Na2Pt2P2SO7 (Cm) by r2SCAN meta-GGA (remark: doubtful) => electron band mass 1.15 m₀
intermetallic Au3In (P6_3/mmc) by DFT-LDA (remark: doubtful: it includes the strain energy of another functional's geometry) => formation enthalpy -0.14 eV per atom
intermetallic Ta4NbW (C2/m) by DFT (PBEsol) => volume per atom 17.2 Å^3/atom
Ba3OTe2 (P-3m1) by DD-RSH-CAM => theoretical energy gap 2.35 eV
NaCaLaBr6 (sodium calcium lanthanum bromide) (P3), -1.5% equibiaxial strain in (11-20) by PET-OMat-S (machine-learned potential) => energy relative to the unstrained structure 1.764 meV per atom, average in-plane stress (tensile positive) -0.652 GPa
Al6PAs5 (C222) by GFN1-xTB (tight binding) => volume per atom 21.6 Å^3/atom
CaCdAl8O14 (calcium cadmium aluminum oxide) (C2) by HSE06+BSE => n(589 nm) with excitonic effects 1.755
intermetallic MoNi3 (P6_3/mmc) by rSCAN => formation enthalpy 0.00 eV per atom
Na2HgO2 (sodium mercury oxide) (I4/mmm), [100] axis strained uniaxially by -1% by PBEsol+D3 => volume per atom 14.6 Å^3/atom [experiment: unstrained Na2HgO2 (I4/mmm): volume = 15.49 Å³/atom (diffraction)]
Li4ZnN2 (lithium zinc nitride) (R-3m) by r2SCAN50 => theoretical Eg (direct) 5.810 eV
KRhS2 (potassium rhodium sulfide) (R-3m) by PET-MAD-S 1.6 (machine-learned potential) => formation enthalpy -0.99 eV per atom
intermetallic Ca2Al2In (Immm) by DFT (PBEsol) => speed of sound (longitudinal, polycrystalline) 4.941 km/s, transverse acoustic velocity vT in polycrystalline form 2.813 km/s, Debye temperature from elastic constants 317.3 K
intermetallic LaPt2Ag2 (Fmmm) by r2SCAN+D3(BJ) => volume per atom 20.5 Å^3/atom
intermetallic NiRhCo8 (P4/m) by DFT (PBEsol) => formation enthalpy 0.04 eV per atom
BN (P-6m2), under 1.5 GPa by r2SCAN+rVV10 (remark: doubtful: two programs disagree under rev-vdW-DF2) => mean phonon thermal conductivity κph at a temperature of 300 K 275.5 W/m·K, κL perpendicular to c at 300 K 408.3 W/m·K, lattice thermal conductivity κL along c at 300 K 9.883 W/m·K, direction-averaged lattice contribution to the thermal conductivity at 300 K with every element isotopically pure 339.9 W/m·K [experiment: BN (P63/mmc) at ambient pressure: thermal conductivity = 4.8 W/(m K) (along c, 295 K, time-domain thermoreflectance); BN (cubic, F-43m) at ambient pressure: thermal conductivity = 6 W/(cm K) (polycrystal); BN (hexagonal, P63/mmc) at ambient pressure: thermal conductivity = 400 W/(m K) (in the basal plane)]
SnMg3O4 (P-4m2) by MACE-MPA-0 (machine-learned potential) => volume per atom 13.8 Å^3/atom